When unstrained BiFeO3 (R3c) is measured, the ordered moment is 3.8 μB (for Fe, approximate). r²SCAN predicts that BiFeO3 (R3c) (+1% biaxial strain in the (10-10) plane) has a density of states within about 0.2 eV of the Fermi level of 0.368 states/eV per atom, a spin polarisation near the Fermi level of -44.20 % and a largest spin moment on one atom of 3.453 μB.
GGA-PBE gives HfTi4N5 (I4/m) (+2% uniaxial strain along [001]) a volume of 10.2 Å³ per atom.
rigid-ion Morse (force field) gives Sr2ZrSnO6 (I4/m) (remark: without LO-TO splitting) a highest zone-center phonon of 903 cm⁻¹.
GGA-PBE predicts that GaAlBi2 (P-4m2) (-1% uniaxial strain along [001]) has a volume of 33.4 Å³ per atom.
GGA-PBEsol gives Zr6C5 (C2/m) a density of states within about 0.4 eV of the Fermi level of 0.283 states/eV per atom.
LDA predicts that InB2Sb3 (P-6m2) (remark: doubtful: it includes the strain energy of another functional's geometry) has a formation energy of 0.61 eV per atom.
SevenNet-0 (machine-learned potential) predicts that zinc-blende GaAs (+1.6% uniaxial strain along [110], other dimensions held) has a lowest optical phonon at the zone centre (negative if imaginary) of 212.5 cm⁻¹.
r²SCAN gives HfZrSi2O8 (P2) a theoretical smallest direct gap of 4.622 eV.
r²SCAN gives TaNbVN3 (P-6m2) (P-6m2 order with 14% unlike pairs) (remark: doubtful: it includes the strain energy of another functional's geometry) an energy relative to the P3m1 order of -0.182 meV/atom.
rVV10 gives Au2Bi2PNCl2 (R3m) (at 1.5 GPa) a density of states within about 0.2 eV of the Fermi level of 0.316 states/eV per atom.
r²SCAN predicts that a sheet of YLuCl6 (+3% biaxial strain in its plane) has a lowest optical phonon at the zone centre (negative if imaginary) of 54.89 cm⁻¹.
In the lab, BN (hexagonal (layered), P63/mmc) shows a smallest direct gap of 6.42 eV (film, 300 K, photocurrent excitation spectroscopy). r²SCAN gives w-BN (P63mc) a theoretical smallest direct gap of 9.000 eV.
GGA-PBEsol gives MoPN3 (Amm2) (remark: doubtful) a density of states within about 0.2 eV of the Fermi level of 0.182 states/eV per atom.
r²SCAN+rVV10 predicts that Sr2TiSnO6 (I4/m) (+1.6% uniaxial strain along [100]) has an energy relative to the unstrained cell of 2.425 meV/atom and a uniaxial stress, positive in tension of 3.890 GPa.
r²SCAN0 predicts that Ga2H3P3O9 (P63/m) has a theoretical smallest direct gap of 8.374 eV.
PET-OMat-S (machine-learned potential) predicts that WCrO6 (P4mm) (remark: doubtful: it relaxed to a cell whose proportions differ from the given one's by over 8%) has a volume of 13.5 Å³ per atom.
GGA-PBE gives Sn2C5Si (R3m) a density of states within about 0.2 eV of the Fermi level of 0.084 states/eV per atom.
GGA-PBEsol predicts that Sn2GeSi7 (Imm2) (remark: without LO-TO splitting) has a highest zone-center phonon of 467 cm⁻¹.
GGA-PBEsol gives PdMnTe2Se2 (P2/m) a density of states within about 0.2 eV of the Fermi level of 0.555 states/eV per atom, a spin polarisation near the Fermi level of -28.80 % and a largest spin moment on one atom of 2.650 μB.
LDA gives Li3Ga (Fm-3m) (remark: doubtful) a mean distance to the nearest neighbour of 2.666 Å and a mean distance from the Ga site to its 8 nearest neighbours of 2.666 Å.
PET-MAD-S 1.6 (machine-learned potential) predicts that SiGe5P8 (Pm) (at 2 GPa) has a volume of 22.1 Å³ per atom.
HSE06@PBE gives Ba2SrSn3O9 (P4/mmm) (+1.5% biaxial strain in the (001) plane) a theoretical band gap of 2.50 eV.
GLLB-SC gives YScGaN3 (Imm2) an electron effective mass of 0.43 electron masses.
PET-OMat-S (machine-learned potential) gives BiRuO3 (R3c) (remark: without LO-TO splitting) a highest zone-center phonon of 527 cm⁻¹.